{"formula": "monoclinic ordered Sn0.5Si0.5O2", "sg": "C2, No. 5", "xc": "PBEsol", "formation energy [eV per atom]": -2.10}
{"formula": "AuCu5Br6", "sg": "P3m1", "xc": "SevenNet-0 (machine-learned potential)", "remark": "without LO-TO splitting", "highest zone-center phonon frequency [cm⁻¹]": 201}
{"formula": "cubic BaTaO3", "sg": "Pm-3m, No. 221", "case": "(111) biaxial strain, ε = -1%", "xc": "r²SCAN", "lattice constant a [Å]": 4.082, "density [g/cm³]": 8.947, "mean distance to the nearest neighbour [Å]": 2.206, "shortest distance from Ta to its first shell of neighbours [Å]": 2.041, "longest distance from Ta to its first shell of neighbours [Å]": 2.041, "strain normal to the (111) plane [%]": 0.952}
{"formula": "orthorhombic ordered Ga0.5Al0.5Sb0.25P0.25As0.5", "sg": "Aem2, No. 39", "xc": "GFN1-xTB (tight binding)", "longitudinal speed of sound in a polycrystal [km/s]": 4.778, "transverse speed of sound in a polycrystal [km/s]": 2.470, "elastic Debye temperature [K]": 287.4}
{"formula": "cristobalite-like boron phosphate", "case": "(001) biaxial strain, ε = +1.6%", "xc": "GW (G₀W₀@PBE)", "computed band gap [eV]": 10.37}
{"formula": "monoclinic ordered Ge0.375Si0.625", "sg": "Cm, No. 8", "case": "P = 4 GPa", "xc": "HSE06@PBE", "computed smallest direct gap [eV]": 1.070}
{"formula": "rhombohedral PbTiSb2", "sg": "R3m, No. 160", "xc": "PBE", "volume [Å³ per atom]": 36.6}
{"formula": "hexagonal WS2 (tungsten disulphide)", "sg": "P6_3/mmc, No. 194", "experiment": "smallest direct gap = 1.98 eV (300 K, A exciton transition energy, exciton binding not added)", "xc": "LDA", "computed smallest direct gap [eV]": 1.892}
{"formula": "CSiO4", "sg": "C2", "xc": "revPBE", "remark": "doubtful", "hole mass (harmonic mean over directions) [m_e]": 3.106}
{"formula": "SrCoGa", "sg": "Pbcm", "xc": "PBE", "volume [Å³ per atom]": 21.1}
{"formula": "rhombohedral ScGaAl2O6", "sg": "R3, No. 146", "xc": "GW (G₀W₀@PBE)", "computed band gap [eV]": 6.78}
{"formula": "monoclinic ordered SnS0.5Se0.25Te0.25", "sg": "C2/m, No. 12", "case": "(100) biaxial strain, ε = -0.5%", "xc": "PET-OMat-S (machine-learned potential)", "volume [Å³ per atom]": 27.4}
{"formula": "HgZnSeTe", "sg": "R3m", "xc": "PBEsol", "volume [Å³ per atom]": 22.7}
{"formula": "Pb2TiSnO6", "sg": "Fm-3m", "case": "+2% uniaxial strain along [110], other dimensions held", "xc": "PBEsol", "computed band gap [eV]": 2.47}
{"formula": "rhombohedral NiBr2 (nickel(II) bromide)", "sg": "R-3m, No. 166", "case": "P = 3 GPa", "experiment": "NiBr2 (R-3m) at ambient pressure: band gap = 3.5 eV (single crystal, 100 K, photoconductivity)", "xc": "rev-vdW-DF2", "computed band gap [eV]": 0.29}
{"formula": "trigonal Si3P4", "sg": "P31c, No. 159", "xc": "HSEsol", "computed band gap [eV]": 1.31}